First-principles data

According to HSE06+D3, MoSSe in Pmmn has a computed minimum direct energy gap of 1.843 eV.
According to HSE12s, the yttrium scandium aluminum nitride Y2Sc2AlN5 in C2/m has a computed minimum direct energy gap of 2.367 eV.
At the DFT-LDA level, the (10-10) surface of CaAs in P-62m (4.5 Å film) (remark: doubtful: the gap is so narrow that the bands may be crossed or inverted) shows a computed minimum direct energy gap of 0.425 eV.
At the r²SCAN+rVV10 level, a (001)-oriented surface of tantalum zinc nitride Ta3Zn2N in P4132 (slab thickness = 5.2 Å) (remark: doubtful: the gap is so narrow that the bands may be crossed or inverted) shows a computed minimum direct energy gap of 0.082 eV.
At the rVV10 level, PbZnTe2 in R3m shows a computed minimum direct energy gap of 0.840 eV.
At the HSE06 hybrid DFT level, the Cd5SSeTe3(11-20) surface in R3m (slab thickness = 8.9 Å) shows a computed minimum direct energy gap of 2.182 eV.
At the HSE06 hybrid DFT level, a (010)-oriented surface of francium zinc telluride Fr2Zn2Te3 in C2/m (slab thickness = 8.9 Å) (remark: doubtful: the cells may differ in a second way, such as a distortion that only some of them made, so their differences needn't come from the stated change) shows a computed minimum direct energy gap of 2.475 eV.
At the HISS level, TaLaN2O in Pbcm shows a computed minimum direct energy gap of 3.011 eV. In the lab, TaLaN2O (alloy, Imma) shows a band gap of 2.0 eV (optical measurement).